At the MACE-MPA-0 (machine-learned potential) level, Al4B3P3As4 (R3m) shows an atomic volume of 18.4 Å^3/atom.
According to r²SCAN, VFe5S8 (Pm) (at 5 GPa) has a distance from V to its farthest first-shell neighbor of 2.343 Å and a volumetric change of -5.962 %.
According to r²SCAN, TaV5 (P-62m) has an E_form of 0.30 eV atom⁻¹.
According to MACE-MPA-0 (machine-learned potential), In3Cd2ZnNb (C2/m) has a K0 of 72 GPa.
At the r2SCAN+rVV10 level, MgS (Cmcm) shows an atomic volume of 20.0 Å^3/atom. In experiments on MgS (Fm-3m), the volume is 17.61 Å³/atom (diffraction).
According to GGA-PBEsol, PtRuP (F-43m) (biaxially strained by -1% in the (110) plane) has a density of states N(E) averaged over approximately EF ± 0.2 eV of 0.336 states/eV per atom, a mean carrier speed at the Fermi energy of 8.572 10⁵ m/s, an energy difference ΔE with respect to the unstrained lattice of 3.637 meV per atom and an average in-plane stress (tensile positive) of -4.004 GPa.
At the GGA-PBEsol level, AlNaSiO4 (I-4) shows an E_form of -2.81 eV atom⁻¹. Experiment gives AlNaSiO4 (nepheline, P63) a formation enthalpy of -3.0915 eV/atom (298 K).
According to GGA-PBEsol, CoInAl2 (Cmcm) has an atomic volume of 15.7 Å^3/atom.
According to optPBE-vdW, C10H4F2O2S (Pnma) has an atomic volume of 11.3 Å^3/atom. In experiments on it, the volume is 11.22 Å³/atom (120 K, diffraction).
At the PET-OMat-S (machine-learned potential) level, Ni2AgCu5 (C2/m) (+3% uniaxial strain along [001]) shows an atomic volume of 12.4 Å^3/atom.
At the HISS level, SnH3BrClF (Pnma) shows an electron effective mass m* of 1.92 m0.
At the GGA-PBEsol level, Mn3Zr2Hf (P-3m1) (ISPIN = 1) shows a calculated energy gap of 0.00 eV.
According to GGA-PBEsol, AlZn3La (I4mm) (at 8 GPa) has a calculated energy gap of 0.00 eV.
At the r²SCAN level, Mo5Rh3Ni2 (Cm) (at 10 GPa) shows a density of states N(E) averaged over approximately EF ± 0.2 eV of 0.848 states/eV per atom.
At the OFR2 level, MnAgCu2 (R-3m) shows a magnetic moment of 0.00 Bohr magnetons per atom.
According to HSE06+D3(BJ), BiSc2SbS6 (Cm) has a calculated energy gap of 1.78 eV.
At the EAM (force field) level, Mo3W2Ta3 (Pmmm) (biaxially strained by +1% in the (001) plane) shows an atomic volume of 16.6 Å^3/atom.
At the r²SCAN level, PdTe2 (Pa-3) (at 4 GPa) shows an atomic volume of 23.6 Å^3/atom. In experiments on PdTe2 (P-3m1) at ambient pressure, the volume is 23.90 Å³/atom (113 K, diffraction).
According to GGA-PBEsol, half-Heusler NiMnSb (F-43m) (+2.25% biaxial strain in the (001) plane) has a density of states N(E) averaged over approximately EF ± 0.2 eV of 0.250 states/eV per atom, a mean carrier speed at the Fermi energy of 7.998 10⁵ m/s, a spin polarisation near the Fermi level of 94.87 %, a max. atomic spin moment ms of 3.641 Bohr magnetons, an energy difference ΔE with respect to the unstrained lattice of 9.480 meV per atom and an average in-plane stress (tensile positive) of 4.089 GPa. Experiment gives unstrained NiMnSb (half-Heusler, F-43m) an ordered moment of 3.85 μB (for Mn, spin moment only, XMCD sum rules).
According to rev-vdW-DF2, TaBiS4 (C2/m) has an E_form of -0.75 eV atom⁻¹.
According to SevenNet-0 (machine-learned potential), GaAuU (P6_3/mmc) has a lowest q = 0 optical phonon frequency ν_opt (minus sign if imaginary) of 48.44 cm^-1.
At the HISS level, CuFeTa2 (P4/mmm) shows a density of states N(E) averaged over approximately EF ± 0.2 eV of 0.556 states/eV per atom, a spin polarisation near the Fermi level of 46.80 % and a max. atomic spin moment ms of 2.293 Bohr magnetons.
At the GGA-PBEsol level, ZnHgMg2SeTe3 (Pmm2) shows a calculated energy gap of 0.89 eV.
At the MN15-L level, LiAg8 (P-3m1) (under uniaxial strain of -2.25% in the [0001] direction) shows a density of states N(E) averaged over approximately EF ± 0.2 eV of 0.265 states/eV per atom.